First-principles data

r2SCAN run on Ta2SrBa3O9 (P-3m1), -2% biaxial strain in the (0001) plane finished: volume = 15.3 Å³ per atom [experimental value: unstrained Ta2SrBa3O9 (P63/mmc): volume = 16.34 Å³/atom (diffraction)]
r2SCAN+rVV10 run on Ti3ZrHf2N6 (C2/m) finished: volume = 10.6 Å³ per atom
PBEsol run on CuTiY (P4/nmm) finished: bulk modulus = 86 GPa
r2SCAN run on ZnMnLa6N2 (I4/mmm), +2.4% biaxial strain in the (110) plane (remark: doubtful: the cell isn't fully relaxed) finished: density of states within about 0.2 eV of the Fermi level = 0.745 states/eV per atom, spin polarisation near the Fermi level = 12.51 %, largest spin moment on one atom = 4.526 μB, energy relative to the unstrained cell = 10.19 meV/atom, mean in-plane stress, positive in tension = 2.221 GPa